- BAs in Fm-3m: MS-PBEl cell volume per atom 12 A^3/atom [experiment: BAs (F-43m): volume 13.63 Å³/atom (diffraction)]
- Ni<sub>7</sub>Al in No. 139, ε<sub>biax</sub> = -1.5% in the (100) plane: r2SCAN meta-GGA cell volume per atom 11 A^3/atom
- SrCaMgAsBi in Cmc21: PET-OMAD-S (machine-learned potential) cell volume per atom 30 A^3/atom
- Ca<sub>3</sub>LaFe<sub>4</sub>C<sub>4</sub> in No. 107: r2SCAN meta-GGA cell volume per atom 16 A^3/atom